DFT results

Formula, Symmetry, System, measured, Method, Remark, Result
orthorhombic-II ZrO₂, -, -, ZrO2 (P21/c): volume = 11.70 Å³/atom (diffraction), MACE-MPA-0 (machine-learned potential), -, mean atomic volume 11 Å^3/atom
HfGeTe, "P4/nmm, No. 129", -, volume = 21.22 Å³/atom (diffraction), SevenNet-l3i5 (machine-learned potential), -, mean atomic volume 22 Å^3/atom
Ti2WMoC4, R3m, "(11-20) surface, 4.6 Å film", -, GGA-PBEsol, -, work function φ 4.4 eV
Al₂Cu₄TiSc(110) surface, "I4₁/amd, No. 141", 8.6 Å thick film, -, GGA-PBEsol, -, surface energy 1.9 J m-2
ordered Ge₃.₅Si₃.₅C, "P1, No. 1", "In_Si (site 2 of 7), site fraction 1/14", -, GGA-PBEsol, -, computed E_LUMO − E_HOMO 0.000 eV
TiWC₂, "Pmm2, No. 25", "Zr_Ti, site fraction 1/8", -, HSE, doubtful: the cell isn't fully relaxed, electronic DOS in a window of about ±0.4 eV centered on the Fermi energy 0.451 states/eV per atom
NaGeP(112̄0) surface, "P6₃mc, No. 186", 5.4 Å thick film, -, GGA-PBEsol, -, valence band maximum below the vacuum level 3.9 eV
Ni₄Mo(100) surface, "I4/m, No. 87", 11.3 Å thick film, -, DFT-LDA, -, electronic DOS in a window of about ±0.2 eV centered on the Fermi energy 0.966 states/eV per atom
AlIn₆P₅Sb₂, "R3m, No. 160", -, -, Hartree-Fock, -, computed largest energy gap near the Fermi level 5.203 eV; computed E_LUMO − E_HOMO 5.203 eV
Ga₄InCd₃Zn₄, "I4mm, No. 107", -, -, DFT-LDA, -, electronic DOS in a window of about ±0.4 eV centered on the Fermi energy 0.354 states/eV per atom
MgIrSn, P4/nmm, -, -, MACE-MPA-0 (machine-learned potential), -, modulus of rigidity (Hill average) 26.00 GPa; Young's modulus (Voigt–Reuss–Hill average) 70.41 GPa; elastic tensor component C11 130.1 GPa; elastic tensor component C12 28.11 GPa; elastic tensor component C13 62.29 GPa; elastic tensor component C33 184.9 GPa
NbVO₄, "P2/c, No. 13", -, -, vdW-DF2, -, largest atomic spin magnetic moment 1.737 μ_B